How well do first-principles methods describe CaZnOS (P63mc)?

Lattice constant a. Measurements give 3.757 Å, 3.755 Å (hexagonal) and 3.757 Å (hexagonal). Calculations give 3.741 Å with SCAN, 3.772 Å with LAK, 3.727 Å with GGA-PBEsol, 3.757 Å with optB88-vdW, 3.758 Å with PBE0, 3.726 Å with HSEsol, 3.808 Å with revPBE, 3.741 Å with vdW-DF3-opt2, 3.739 Å with r2SCAN+D4, 3.825 Å with vdW-DF2, 3.775 Å with GGA-PBE, 3.685 Å with LDA, 3.757 Å with HSE and 3.75 Å with r²SCAN.